crystal; space group; system; functional; result; experiment
YScSi2O7; C2; -; SevenNet-0 (machine-learned potential); formation energy per atom -3.24 eV atom⁻¹; -
TiOCl; Pmmn; -3% biaxial strain in the (001) plane; r2SCAN+D3(BJ); volume 15.7 Å^3/atom; unstrained TiOCl (Pmmn): volume = 17.14 Å³/atom (diffraction)
tetragonal Ba3RhSbO7; #107; -; MACE-MPA-0 (machine-learned potential); frequency of the lowest Γ-point optical mode (negative values denote imaginary frequencies) 62.23 1/cm; -
monoclinic Na4RuIrO6; #5; at a pressure of 6 GPa; PBE0@PBE; magnetic moment per atom 0.25 μB per atom; -
trigonal Zr3Mo2AlN6; #156; uniaxial [0001] strain of +1.5%; PET-OMAD-S (machine-learned potential); volume 10.7 Å^3/atom; -
orthorhombic ordered PbSnSe0.5Te1.5; #47; -; PBE; volume 33.1 Å^3/atom; -
PtNi3GeSi3; Pm; -1.5% uniaxial strain along [100]; PBEsol; "unit-cell edge length a 5.186 Å; b-axis lattice constant 3.456 Å; c 5.740 Å; density 8.523 g/cm3; mean nearest-neighbour distance 2.315 Å; minimum first-shell coordination distance d_min of Ge 2.359 Å"; -
rhombohedral Au6CdZrSe6; #146; at a pressure of 6 GPa; PBE; volume 21.3 Å^3/atom; -
h-boron nitride; -; at a pressure of 2 GPa; HSE06@PBE; calculated smallest valence-to-conduction band gap at the same k-point 4.663 eV; BN (hexagonal (h-BN), P63/mmc): smallest direct gap = 6.4 eV (film, 300 K, photocurrent spectroscopy)
hexagonal ordered GaTe0.5Se0.5; #187; -; GLLB-SC; CBM effective mass 0.09 m_0; -
VSnSSe3; -; two-dimensional (2D) nanosheet; PBE; work function Φ 5.47 eV; -
tetragonal RuNi; #123; -; MACE-MPA-0 (machine-learned potential); volume 12.5 Å^3/atom; -
monoclinic RuAs4; #14; +1% (100) biaxial strain; PBE; "unit-cell edge length a 5.041 Å; b-axis lattice constant 5.143 Å; c 7.646 Å; density 6.814 g/cm3; mean nearest-neighbour distance 2.466 Å; minimum first-shell coordination distance d_min of As 2.453 Å"; -
trigonal ordered MoSe0.5Te1.5; #156; (0001) plane strained biaxially by +1.5%, remaining dimensions unchanged; HSE06@PBE; calculated band gap 0.85 eV; -
orthorhombic Ag4Cu3Al; #25; -; r²SCAN; volume 14.9 Å^3/atom; -
trigonal ordered AlTe0.25Se0.375S0.375; #156; -; PBE+D3(BJ); CBM effective mass 0.50 m_0; -